According to HSE03, MgZr3Rh4 [R-3m] has a density of electronic states g(E) within roughly 0.2 eV on either side of the Fermi level of 0.675 states/eV per atom.
According to HSE06, Na substituting for Li in LiNb3O8 [Cm] (1 in 4) has a theoretical widest gap in the density of states around E_F of 3.829 eV and a theoretical ε(lowest unoccupied) − ε(highest occupied) of 3.829 eV. In experiments on undoped LiNb3O8 (P21/c), the band gap is 3.71 eV (powder, diffuse reflectance).
According to rVV10, Sb₂SeTe₂ [P2/m] has a compression modulus of 35 GPa. Experimentally, Sb2SeTe2 (R-3m) has a bulk modulus of 44 GPa (powder, high-pressure X-ray diffraction).
At the PBEsol level, a neutral missing Si atom in ordered Ge₀.₈₇₅Si₀.₁₂₅ [Pm] (in the silicon-rich limit, using a cell of 32 atoms) shows a formation enthalpy of 2.21 eV.
At the PBEsol level, Co₇Fe₅ [P3m1] (remark: doubtful) shows a density of electronic states g(E) within roughly 0.4 eV on either side of the Fermi level of 1.391 states/eV per atom, a spin polarization near E_F of -9.27 % and a maximum site-projected spin moment of 2.115 μB.
According to HISS, the (010) surface of BiGaO3 [Pmc21] (11.8 Å film) has a CBM depth below vacuum of 3.54 eV.
According to r2SCAN, Mg₂O₃Zn [P3̄m1] has a lattice constant a of 2.989 Å and a unit-cell parameter c of 7.302 Å.
According to PET-MAD-S 1.6 (machine-learned potential), P incorporated on the As sublattice (site 1 of 2) in ordered CdSnAs₁.₅Sb₀.₅ [C2] (1 in every 12 substituted) has a substitutional energy of 0.05 eV.